{"formula": "GaAl4N5", "sg": "R3m", "xc": "DFT-PBE", "computed widest gap near the Fermi level [eV]": 2.932, "computed gap between filled and empty levels [eV]": 2.932}
{"formula": "Si2 Sn1", "sg": "Imma, no. 74", "xc": "rev-vdW-DF2", "remark": "doubtful", "density of states within about 0.2 eV of the Fermi level [states/eV per atom]": 0.127}
{"formula": "InGa3Se4", "sg": "P21/m", "case": "sheet, 3 layers", "xc": "HSE06@PBE", "remark": "doubtful", "electron affinity [eV]": 3.9}
{"formula": "chalcopyrite AgGaS2", "case": "neutral Ag-site vacancy (V_Ag), supercell size: 32 atoms, reference: pure elements", "xc": "DFT-PBE", "formation energy [eV]": 1.0}
{"formula": "Hf1 Pt1 Si2(010) surface", "sg": "Pmc21, no. 26", "case": "6.8 Å thin film", "xc": "DFT-PBE", "computed band gap [eV]": 0.0}
{"formula": "Al1 Ga3 N4", "sg": "P-43m, no. 215", "xc": "DFT-PBEsol", "volume [Å³ per atom]": 11}
{"formula": "15R-ZnS", "sg": "R3m, no. 160", "xc": "PET-OMAD-S (machine-learned potential)", "volume [Å³ per atom]": 19, "measured": "volume = 19.85 Å³/atom (15-layer polytype, diffraction)"}
{"formula": "Ga2 S1 Se2 Te1 Tl2", "sg": "Fmm2, no. 42", "xc": "DFT-PBEsol", "computed band gap [eV]": 0.2}
{"formula": "B1 Fe1 Ni1(110) surface", "sg": "Fmmm, no. 69", "case": "5.3 Å thin film", "xc": "PET-OMat-S (machine-learned potential)", "surface energy [J/m²]": 2.4}
{"formula": "Al1 Pd1 Pt1 Zn1", "sg": "Fmmm, no. 69", "xc": "DFT-PBEsol", "formation energy [eV per atom]": -0.8}
{"formula": "Ga1 In1 Se2", "sg": "R3m, no. 160", "case": "two-dimensional crystal, 1L", "xc": "HSE06@PBE", "remark": "doubtful", "ionization energy [eV]": 6.5}
{"formula": "AlB2-type ZrB2", "sg": "P6/mmm, no. 191", "case": "Hf substitutional on Zr (Hf_Zr), site fraction 1/8", "xc": "DFT (r2SCAN)", "lattice constant a [Å]": 3.163, "lattice constant c [Å]": 3.543, "mean distance from the doped site to its 12 nearest neighbours [Å]": 2.535, "change in volume per atom [%]": -0.528}
{"formula": "Bi1 Li1 Se1 Te1", "sg": "Pmn21, no. 31", "xc": "optB88-vdW", "remark": "doubtful: it includes the strain energy of another functional's geometry", "formation energy [eV per atom]": -0.6}
{"formula": "alpha-Zr", "case": "neutral H interstitial defect (H_i), 36-atom simulation cell", "xc": "rSCAN", "density of states within about 0.4 eV of the Fermi level [states/eV per atom]": 0.954}
{"formula": "In2PSb", "sg": "R-3m", "case": "(11-20) surface, 5.9 Å film", "xc": "DFT-PBEsol", "remark": "doubtful", "density of states within about 0.2 eV of the Fermi level [states/eV per atom]": 0.658}
{"formula": "wurtzite AlAs", "sg": "P63mc", "case": "Sn substituting for Al, 1 in 24", "xc": "r²SCAN0", "computed widest gap near the Fermi level [eV]": 1.660, "computed gap between filled and empty levels [eV]": 0.966, "largest spin moment on one atom [μB]": 0.117, "measured": "undoped AlAs (F-43m): band gap = 2.15 eV (300 K)"}
{"formula": "perovskite MgGeO3(001) surface", "sg": "Pnma, no. 62", "case": "9.9 Å thin film", "xc": "WC", "electron affinity [eV]": 4.8}
{"formula": "Li1 Sb1 Te2(100) surface", "sg": "P-421m, no. 113", "case": "7.3 Å thin film", "xc": "DFT (r2SCAN)", "electron affinity [eV]": 4.1}
{"formula": "C4 Ge1 Si3", "sg": "Pm-3m, no. 221", "xc": "r²SCAN+rVV10", "computed band gap [eV]": 0.0}
{"formula": "Ge4 S1 Se3", "sg": "Pm, no. 6", "case": "neutral Ge-on-S antisite defect (Ge_S), 32-atom simulation cell", "xc": "HSE06@PBE", "computed gap between filled and empty levels [eV]": 0.656}
{"formula": "SnReS3Se", "sg": "P3m1", "xc": "vdW-DF-cx", "density of states within about 0.4 eV of the Fermi level [states/eV per atom]": 0.453}
{"formula": "Ge1 Hf1 O4(001) surface", "sg": "I41/a, no. 88", "case": "7.9 Å thin film", "xc": "PBE0@PBE", "computed smallest direct gap [eV]": 6.300}
{"formula": "C3 Nb1 Ta2", "sg": "P-3m1, no. 164", "case": "neutral Nb-on-Ta antisite defect (Nb_Ta), supercell size: 24 atoms, reference: pure elements", "xc": "DFT-PBE", "remark": "doubtful: it includes the strain energy of another functional's geometry", "formation energy [eV]": 0.0}
{"formula": "Co1 Fe1 Ni1(100) surface", "sg": "C2/m, no. 12", "case": "18.1 Å thin film", "xc": "MEAM (force field)", "surface energy [J/m²]": 1.8}